- scandium telluride (Sc5Te4) (I4/m), NSP calculation: r²SCAN ρ 4.96 g/cm³, cohesive energy 4.39 eV per atom, density of states at the Fermi level 1.157 per eV per atom
- SmCrTeO6 (P-31c): PBEsol+DMFT at 600 K, paramagnetic (remark: 4f moments left out; 4f levels left out) largest instantaneous local magnetic moment along one axis from DMFT 3.07 Bohr magnetons, largest long-lived local moment along one axis in paramagnetic DMFT 2.93 Bohr magnetons, DMFT band gap in the paramagnetic phase 3.05 eV
- alpha-ditantalum carbide, double counting: fixed, bands: r2scan, kelvin: 600: r2SCAN+DMFT at 600 K with a fixed double counting, paramagnetic theoretical paramagnetic-phase band gap from dynamical mean-field theory 0.0 eV, effective mass enhancement from dynamical mean-field theory 1.06, instantaneous on-site magnetic moment m_inst (DMFT) 1.63 Bohr magnetons; vs observed: Ta2C (P-3m1): band gap = 0 eV (a metal, no gap)
- BeZnSi2P4 (I-4): LAK theoretical band-gap energy 2.0 eV
- sodium silver fluoride (Na2AgF4) (P21/c), (11-2) face: r²SCAN surface energy γ 0.4 J m-2
- Rh2ZrGa (I4/mmm): r²SCAN shear modulus μ 76 GPa, elastic modulus 202 GPa
- YIn(AsO4)2 (I-4m2): r²SCAN ρ 5.28 g/cm³, signed distance to the hull of all other phases (positive above) 27 meV atom⁻¹, cohesive energy 5.00 eV per atom
- wurtzite-derived Zn3MoN4: r2SCANh mean atomic volume 12 Å3/atom; vs observed: volume = 12.33 Å³/atom (295 K, diffraction)
- intermetallic Nb2Co3Ga (P63/mmc), (10-10) face: r²SCAN surface energy γ 2.5 J m-2
- LaVGe3 (P63/mmc): r²SCAN theoretical band-gap energy 0.0 eV
- cristobalite-type BPO4 (I-4): r²SCAN bulk modulus 64 GPa; vs observed: bulk modulus = 56 GPa (powder, high-pressure X-ray diffraction)
- intermetallic WMn (Pm-3m): r²SCAN heat of formation 0.3 eV per atom